MgGeAl2In2O8 in Cm | GAM | theoretical Eg (direct): 2.771 eV
cubic LaFeO3 in Pm-3m | WC | N(E) within ~0.2 eV of EF: 0.451 states/eV per atom | spin polarisation of the electronic states near the Fermi level: -54.87 % | maximum atom-resolved spin moment: 2.650 μB [experiment: LaFeO3 (orthorhombic perovskite, Pnma): ordered moment 3.9 μB (for Fe)]
Fe2Ni5Pd5 in Pmm2, Pmm2 order with 67% unlike pairs | PET-OMat-S (machine-learned potential) | cell volume per atom: 13 A^3/atom
Au3Ti4 in I4/mmm | MACE-MPA-0 (machine-learned potential) (remark: without LO-TO splitting) | ω_max(Γ): 284 1/cm
Li9NSe3 in Pm-3m, constrained to the Li9NS3 lattice | hybrid DFT (HSE06) | theoretical Eg (direct): 3.176 eV | median optical excitation energy: 7.630 eV
AlW2VC2 in P6_3/mmc | TASK | N(E) within ~0.4 eV of EF: 0.608 states/eV per atom
Ni3V4 in P6/mmm | MACE-MPA-0 (machine-learned potential) | cell volume per atom: 12 A^3/atom
ScYLi2Se4 in P2/m | SevenNet-0 (machine-learned potential) | GH: 18.99 GPa | VRH Young's modulus: 49.90 GPa | ν_VRH: 0.314 | polycrystalline longitudinal sound velocity: 4.017 km/s | transverse sound velocity vt of the polycrystalline aggregate: 2.093 km/s | θD from elastic constants: 248.1 K
Ga3In2P5 in Cm, [010] axis strained uniaxially by -1.2% | SevenNet-0+D3(BJ) (machine-learned potential) | cell volume per atom: 22 A^3/atom
molybdenum in Im-3m, (111) in-plane biaxial strain of -1.5% | DFT (PBEsol) | cell volume per atom: 15 A^3/atom [experiment: unstrained Mo (Im-3m): volume 15.57 Å³/atom (diffraction)]
Pb2SeS in P4/mmm, +1.5% biaxial strain in the (001) plane | DFT (r2SCAN) | cell volume per atom: 29 A^3/atom
Zr5Si4 in R-3m | DFT (r2SCAN) | length of lattice vector a: 3.961 Å | c lattice constant: 40.32 Å | crystallographic density Dx: 5.169 g/cm3 | mean nearest-neighbor separation: 2.659 Å | smallest first-neighbour distance of silicon: 2.608 Å | maximum distance from Si to its first-shell neighbors: 2.754 Å [experiment: Zr5Si4 (P41212): density 5.682 g/cm³ (X-ray)]
CdMg4Se2Te3 in R3m | hybrid DFT (HSE06) (remark: doubtful: it includes the strain energy of another functional's geometry) | formation energy: -1.0 eV/atom
delta-Al3Pd2, +2.25% shear deformation between [0001] and [11-20] | revTPSS | N(E) within ~0.2 eV of EF: 0.239 states/eV per atom
Sn3As2Se3Te3 in C2/m | DFT (r2SCAN) | N(E) within ~0.4 eV of EF: 0.339 states/eV per atom
In2Sr6O in Fm-3m | DFT (PBEsol) | N(E) within ~0.2 eV of EF: 1.213 states/eV per atom | GH: 10.22 GPa | VRH Young's modulus: 27.41 GPa | c11: 32.48 GPa | c12: 26.82 GPa | c44: 22.29 GPa
BaLa2MgS5 in I4/mcm | PET-OMAD-S (machine-learned potential) | cell volume per atom: 24 A^3/atom
Ti2N2S in Cmc2_1, [001] axis strained uniaxially by +1% | HISS | theoretical energy gap: 2.5 eV
AlMn2Ti in P4/mmm | DFT (PBEsol) | N(E) within ~0.2 eV of EF: 0.600 states/eV per atom | Fermi velocity averaged over the Fermi surface: 2.299 10⁵ m/s | spin polarisation of the electronic states near the Fermi level: -59.30 % | maximum atom-resolved spin moment: 1.733 μB | magnetocrystalline anisotropy energy (positive for an easy axis): 0.112 meV atom⁻¹ | K_MCA (> 0 for an easy axis): 1.405 MJ/m³
B5AlN4P2 in R3, (0001) in-plane biaxial strain of -0.5% | GFN1-xTB (tight binding) | hole conductivity effective mass (directional harmonic mean): 0.628 m_0 | strain-induced change in total energy: 0.723 meV atom⁻¹ | half-trace of the in-plane stress tensor (compression negative): -2.542 GPa
VTe3 in Cmcm | rev-vdW-DF2 | formation energy: -0.2 eV/atom
Al3AgNiCo in I4/mmm | DFT (LDA) (remark: doubtful: it includes the strain energy of another functional's geometry) | formation energy: -0.5 eV/atom
Ni7GaAs2 in I4/mmm, +2% biaxial strain in the (001) plane | DFT (PBEsol) | cell volume per atom: 12 A^3/atom
MnNi5Fe2 in I4/mmm | DFT (r2SCAN) | total magnetic moment per atom: 1.5 μB per atom
Pd2Co3Ni2 in C2/m | EAM (force field) | lowest optical phonon frequency at Γ (imaginary shown as negative): 113.8 1/cm
NiPdCs2H6 in P-3m1 | OFR2 | cell volume per atom: 16 A^3/atom
Ti6ZnSn in P4/mmm | DFT (r2SCAN) | length of lattice vector a: 4.062 Å | c lattice constant: 16.46 Å | crystallographic density Dx: 5.761 g/cm3 | mean nearest-neighbor separation: 2.845 Å | smallest first-neighbour distance of zinc: 2.831 Å | maximum distance from Zn to its first-shell neighbors: 2.872 Å
Mg2Cd3Te5 in R3m, (0001) in-plane biaxial strain of +0.8% | DFT (PBEsol) | conduction-band effective mass: 0.10 m_0
1T-niobium diselenide, [1-100] axis strained uniaxially by -2.4% | DFT (LDA) | N(E) within ~0.2 eV of EF: 0.580 states/eV per atom | Fermi velocity averaged over the Fermi surface: 4.714 10⁵ m/s
Ba4Mg4AlGa3 in I4mm, +0.75% uniaxial strain along [110] | hybrid DFT (HSE06) | theoretical energy gap: 0.0 eV
AuCdF5 in P-1, (001) in-plane biaxial strain of -1.5% | evGW0@r²SCAN | theoretical energy gap: 6.5 eV
cubic perovskite cesium lead bromide, [110] axis strained uniaxially by -0.5% | SCAN | conduction-band effective mass: 0.22 m_0